Computed values

Formula; Symmetry; Theory; Volume per atom [A^3/atom]; expt.
La4ZnSn3; Pmm2; r2SCAN; 31.4; -
ordered Rb0.5K0.5RhO2; P-6m2; r2SCAN; 13.0; -
Ti2Au3Al; P2/m; r2SCAN; 16.7; -
C2H4K2N2O5; P2_1/c; r2SCAN+rVV10; 11.4; volume = 11.82 Å³/atom (150 K, diffraction)
Tl4TmBi3S8; R-3m; r2SCAN+rVV10; 26.3; -
VFeRhZn; F-43m; r2SCAN; 12.8; -
C4O8N8Cl4; P2_1/c; r2SCAN+rVV10; 13.8; volume = 14.42 Å³/atom (150 K, diffraction)
CaYAu5Ga2; P4/mmm; r2SCAN; 19.7; -
Sc4W2Al3C3; C2/c; r2SCAN; 15.4; -
Cr2CoB2; Cmmm; r2SCAN; 9.1; -
SrCu4Al2; I4/mcm; r2SCAN; 16.3; -
K2CoH5; P4/mmm; r2SCAN; 14.1; -
Tutton salt Tl2Mn(SeO4)2·6H2O; -; r2SCAN+U; 11.7; -
Sr2CaMg3Sn4; P-4m2; r2SCAN; 29.6; -
NaEuHgSb; F-43m; r2SCAN+rVV10; 27.5; -
Ca2Cu3Ge5; Ibam; r2SCAN; 17.9; -